Calculated properties

TiZrLaKO6 in No. 10 by HSE06 => calculated electronic band gap 3.58 eV
cubic BaSnO3 in Pm-3m, started as Pm-3m by TPSS => calculated electronic band gap 1.00 eV [experiment: band gap 2.99 eV (cubic perovskite, single crystal, 300 K, optical absorption)]
3C-SiC in No. 216, applied [001]–[110] shear of +1.5% by GW (G₀W₀@LDA) => calculated electronic band gap 2.22 eV [experiment: unstrained SiC (3C, F-43m): band gap 2.39 eV]
h-BN in P63/mmc, +3% uniaxial strain along [1-100], other dimensions held by PBEsol => calculated electronic band gap 3.28 eV [experiment: unstrained BN (hexagonal, P63/mmc): band gap 6.0 eV]
ReWTe4 in No. 8, 3 GPa by r2SCAN+D3(BJ) => calculated electronic band gap 0.00 eV
Cu7AgO4 in No. 10 by WC => calculated electronic band gap 0.55 eV
Mo3WTaP5 in No. 156, (10-10) plane strained biaxially by -1.6% by PBEsol => calculated electronic band gap 0.00 eV
Cd2CaAs2 in No. 164 by HSE06@PBE => calculated electronic band gap 0.89 eV
In3Ag12Au in No. 47 by LDA => calculated electronic band gap 0.00 eV
Cd2AsBr in No. 156, (0001) plane strained biaxially by +1% by rSCAN => calculated electronic band gap 0.00 eV
TiTaGe2Si2 in F222, +1.6% biaxial strain in the (001) plane by LDA => calculated electronic band gap 0.00 eV
SnSi2O6 in No. 15, +1% equibiaxial strain in (100), other strain components zero by PBE => calculated electronic band gap 3.22 eV
Cs2AuInCl6 in Pmn21, at 4 GPa by HSE06@PBE => calculated electronic band gap 2.18 eV
Al2GaInN4 in No. 115 by PBE0@PBE => calculated electronic band gap 3.43 eV
NbHfSe4 in No. 115 by PBEsol => calculated electronic band gap 0.00 eV
MoN2 in No. 194 by AM05 => calculated electronic band gap 1.15 eV
LiNa2SbO4 in No. 187, (0001) plane strained biaxially by +0.5% by HSE03 => calculated electronic band gap 0.00 eV
Al3P2As in No. 119 by HSE06@PBE => calculated electronic band gap 2.15 eV
AlGaIn2SbAs3 in No. 25, +1% strain applied along the [010] axis by GW (G₀W₀@PBE) => calculated electronic band gap 0.68 eV
NbTaSc2O8 in No. 3, -0.75% strain applied along the [001] axis by r2SCANh => calculated electronic band gap 5.07 eV
SnBi2PbO6 in No. 146, (10-10) plane strained biaxially by +1% by RPBE (remark: doubtful: the k-points may have missed a band edge, or a crossing of bands) => calculated electronic band gap 2.17 eV
WMoSe6 in Pmma, at 2 GPa by HSE06 => calculated electronic band gap 0.00 eV
Ga2In2S3Se in No. 156 by r2SCAN+D3(BJ) => calculated electronic band gap 1.27 eV
Cu3BeO4 in No. 156 by PBE+U => calculated electronic band gap 0.00 eV